| compound | space group | system | lab value | functional | remark | theoretical bandgap [eV] |
|---|---|---|---|---|---|---|
| Ag2HfI6 | R-3 | on the lattice of Na2HfI6 | - | DD-r2SCANH | - | 3.00 |
| CsKMnF₂Cl₄ | I4̄m2 | - | - | r2SCAN+SOC | - | 1.40 |
| Bi₄As₂Se₃S | Cm | - | - | DFT-LDA | doubtful: the gap is so narrow that the bands may be crossed or inverted | 0.06 |
| RuNiCuAl2 | I4mm | +2.4% uniaxial strain along [110], other dimensions held | - | OFR2 | - | 0.00 |
| Rb₂NaTa₃O₉ | P3̄m1 | - | - | HSE06 hybrid DFT | - | 3.55 |
| L12 CrPt3 | Pm-3m | -1.5% biaxial strain in the (001) plane | - | WC | - | 0.00 |
| La2NiSn | R3m | - | - | HSE06 hybrid DFT | - | 0.00 |
| BaIr | R-3m | at 6 GPa | - | r2SCAN+D3(BJ) | - | 0.00 |
| HfAgCuIn | F4̄3m | - | - | SCAN | - | 0.00 |
| Ta6O | C2/m | +2.4% biaxial strain in the (001) plane, other dimensions held | - | HSE06 hybrid DFT | - | 0.00 |
| ScVO4 | Cmcm | - | ScVO4 (I41/amd): optical gap 3.49 eV (77 K, lowest band of the luminescence excitation spectrum) | M08-SO | - | 7.89 |
| CdHg₆S₇ | R3m | - | - | HSE06 hybrid DFT | - | 0.54 |